First-principles data

* YCu4Zn (P-6m2): r2SCAN enthalpy of formation -0.22 eV atom⁻¹
* Zr2Ni (I4/mmm, #139): r2SCAN enthalpy of formation -0.23 eV atom⁻¹; vs measured: Zr2Ni (I4/mcm): formation enthalpy = -93.5 kJ/mol (by direct synthesis calorimetry)
* Cu3Ga (Fm-3m, #225): r2SCAN enthalpy of formation -0.09 eV atom⁻¹
* BaCaTe4 (P4/nbm, #125): HSE06 enthalpy of formation -1.29 eV atom⁻¹
* D03 FeCo3: r2SCAN enthalpy of formation -0.08 eV atom⁻¹
* TaGeSi (P3212): r2SCAN enthalpy of formation -0.30 eV atom⁻¹
* Sb2SiTe4 (R-3m, #166): vdW-DF3-opt2 enthalpy of formation -0.03 eV atom⁻¹
* Zr5Ge2Bi2 (Cmce, #64): r2SCAN+rVV10 enthalpy of formation -0.74 eV atom⁻¹
* Sc11Os4 (Fm-3m, #225): r2SCAN enthalpy of formation -0.39 eV atom⁻¹
* Nb4NiSi (P4/mcc): r2SCAN enthalpy of formation -0.40 eV atom⁻¹
* YCuSi2 (Cmcm, #63): r2SCAN enthalpy of formation -0.61 eV atom⁻¹
* Li6Cd3Tl (P21/m, #11): r2SCAN enthalpy of formation -0.24 eV atom⁻¹
* Pt5B2 (C2/m): r2SCAN enthalpy of formation -0.11 eV atom⁻¹
* RbHg2In4 (I4/mmm, #139): r2SCAN+rVV10 enthalpy of formation -0.07 eV atom⁻¹
* La2CoSb4 (P-4m2, #115): r2SCAN enthalpy of formation -0.85 eV atom⁻¹
* Ba2MgGe2O7 (P-421m, #113): r2SCAN enthalpy of formation -2.60 eV atom⁻¹